Computed values

PbSiC2 [P3m1]
functional: DFT-LDA
ΔEf: 0.87 eV per atom

NaScO2 [R-3m], lattice parameters set to NaLuO2 values
functional: rSCAN
computed bandgap: 4.40 eV

Ru4Ge3Si [R3]
functional: SCAN
remark: doubtful: it includes the strain energy of another functional's geometry
ΔEf: -0.40 eV per atom

2H-CuScO2 [P63/mmc], lattice parameters set to CuInO2 values
functional: AM05
computed minimum direct energy gap: 2.370 eV
observed: unstrained CuScO2 (3-layer polytype, R-3m): optical gap = 3.88 eV (powder, UV-vis absorption spectra)

ZrPtS4 [P2/m], (100) biaxial strain, ε = -3%
functional: GW (G0W0 from PBE)
computed minimum direct energy gap: 1.366 eV

LiErSe2 [R-3m]
functional: GGA-PBE
mean Fermi velocity ⟨vF⟩: 0.901 10⁵ m/s
maximum local spin moment: 2.716 Bohr magnetons

K4P3I3 [Cm], lattice parameters set to K4P3Br3 values
functional: rev-vdW-DF2
computed bandgap: 0.65 eV

hexagonal GeSb4Te7 [P-3m1], +1% strain applied along the [0001] axis
functional: rev-vdW-DF2
average volume per atom: 31.8 A^3/atom